PtAg2H2 (Immm, orthorhombic), +1.5% strain applied along the [010] axis | PBEsol | V/N 11 A^3/atom
α-Ti | SevenNet-l3i5 (machine-learned potential) | V/N 17 A^3/atom; vs observed: volume 17.66 Å³/atom (diffraction)
ScSbSe2Te (R3m, rhombohedral) | PBE+D3(BJ) (remark: without LO-TO splitting) | maximum zone-center phonon frequency (no LO-TO splitting) 257 cm⁻¹
SiC (R-3m, rhombohedral) | HSE06@PBE | calculated Eg 1.2 eV; vs observed: SiC (2H, P63mc): band gap 3.33 eV
Pb2SSe (R-3m, rhombohedral) | PET-MAD-S 1.6 (machine-learned potential) (remark: doubtful: it includes the strain energy of another functional's geometry) | enthalpy of formation -0.7 eV atom⁻¹
α-SnSe (Pnma) | rev-vdW-DF2 | V/N 27 A^3/atom; vs observed: SnSe (Fm-3m): volume 27.27 Å³/atom (diffraction)
Pb4C3Ge (P-4m2, tetragonal), +1.5% (001) biaxial strain | PBEsol (remark: doubtful) | mean density of states in a window of roughly ±0.2 eV centred on EF 0.182 states/eV per atom | E_strained − E_unstrained 2.771 meV per atom
Zr3TiPt4Si4 (Pm), +1% biaxial strain in the (001) plane | PET-MAD-S 1.6 (machine-learned potential) | V/N 16 A^3/atom